Measurements on C4H11NO2 (P21/c) at ambient pressure find a volume of 7.95 Å³/atom (200 K, diffraction). Calculations on C4H11NO2 [No. 14] (at p = 3 GPa) with r2SCAN+D3(BJ) yield a V/N of 6.5 Å3/atom.

Measurements on AgSbS2 (C2/c) find a volume of 23.17 Å³/atom (diffraction). Calculations on AgSbS2 [Pnma] with HSE06+D3 yield a V/N of 23.3 Å3/atom.

Calculations on Sr2Au6Sn [No. 12] with SOGGA11 (remark: doubtful: it relaxed to a cell whose proportions differ from the given one's by over 8%) yield a V/N of 23.5 Å3/atom.

Measurements on unstrained InAs (F-43m) find a volume of 27.79 Å³/atom (diffraction). Calculations on wurtzite InAs [P63mc] (+2% uniaxial strain along [0001]) with GFN1-xTB (tight binding) yield a V/N of 28.3 Å3/atom.

With DFT (PBEsol), we obtain for Hf2NbGe2 [No. 127] a V/N of 17.6 Å3/atom.

With MACE-MPA-0 (machine-learned potential), we obtain for W5MoN6 [No. 156] (-2% isotropic strain within the (0001) plane) a V/N of 11.7 Å3/atom.

Calculations on Pd8Cd [I4/mmm] with DFT (PBEsol) yield a V/N of 14.9 Å3/atom.

With hybrid DFT (HSE06), we obtain for MnP-type MoAs (-2% isotropic strain within the (001) plane) a V/N of 15.5 Å3/atom.

With MEAM (force field), we obtain for FeMnNi3 [No. 63] (at p = 7.5 GPa) (remark: doubtful: it relaxed to a cell whose proportions differ from the given one's by over 8%) a V/N of 11.0 Å3/atom.

Calculations on Nb4Pd4Si3Ge [No. 6] with PET-OMAD-S (machine-learned potential) yield a V/N of 15.0 Å3/atom.

In experiments on unstrained TiCu2Al (Fm-3m), the volume is 13.66 Å³/atom (diffraction). With DFT (r2SCAN), we obtain for Heusler TiCu2Al (-1.2% isotropic strain within the (111) plane) a V/N of 13.2 Å3/atom.

With PET-OMat-S (machine-learned potential), we obtain for Sc4SeTe2 [No. 166] (-1% isotropic strain within the (11-20) plane) a V/N of 24.3 Å3/atom.

Calculations on GaAlN2 [No. 164] with rev-vdW-DF2 yield a V/N of 10.7 Å3/atom.

Calculations on Mn2Pt [P-3m1] (at 20 GPa) with DFT (PBEsol) yield a V/N of 12.3 Å3/atom.

With PET-MAD-S 1.6 (machine-learned potential), we obtain for TiVMo2N4 [P3m1] a V/N of 9.6 Å3/atom.

Calculations on HfNb6C2N5 [No. 44] (at p = 4 GPa) with DFT (r2SCAN) yield a V/N of 10.9 Å3/atom.

With DFT (PBEsol), we obtain for Pt3PbSb2 [No. 63] a V/N of 21.0 Å3/atom.

With DFT (r2SCAN), we obtain for IrNiCuAl [Pmmm] a V/N of 12.4 Å3/atom.

With MACE-MPA-0 (machine-learned potential), we obtain for ScZr2In3 [No. 65] (-3.6% isotropic strain within the (010) plane) a V/N of 21.5 Å3/atom.

Calculations on Ir8Ni [No. 139] (-1% isotropic strain within the (110) plane) with DFT (r2SCAN) yield a V/N of 13.8 Å3/atom.

Calculations on LaAgSbF [No. 129] with PET-MAD-S 1.6 (machine-learned potential) yield a V/N of 21.5 Å3/atom.

Calculations on LaB2C [No. 166] with DFT-LDA yield a V/N of 12.3 Å3/atom.

With DFT (PBEsol), we obtain for W2AlC [P63/mmc] a V/N of 13.1 Å3/atom.

With DFT (PBEsol), we obtain for MoSbF6 [No. 148] a V/N of 16.2 Å3/atom.